Computed values

- tetragonal Rh2CoAl3 (P4/mmm): DFT (PBEsol) net magnetic moment 0.0 μB per atom
- tetragonal Mn2CoGe (P4/mmm), +3% biaxial strain in the (001) plane: BEEF-vdW net magnetic moment 1.6 μB per atom [expt.: unstrained Mn2CoGe (F-43m): saturation moment per atom 0.7475 μB (polycrystal, 5 K, SQUID)]
- rhombohedral Ru3IrCo3 (R3m): DFT (PBEsol) net magnetic moment 0.5 μB per atom
- rhombohedral Na2CdMnCl6 (R3): vdW-DF-cx net magnetic moment 0.5 μB per atom
- trigonal V2Ni12Si7 (P-3), on the lattice of Hf2Ni12Si7: HSE06 hybrid DFT net magnetic moment 0.3 μB per atom
- hexagonal UPtSn (P-62m), +1% uniaxial strain along [1-100]: HISS net magnetic moment 1.0 μB per atom
- tetragonal TaTiCo6 (I4mm): rSCAN net magnetic moment 0.7 μB per atom
- tetragonal Tl2MnSnTe4 (I-42m): HSEsol net magnetic moment 0.0 μB per atom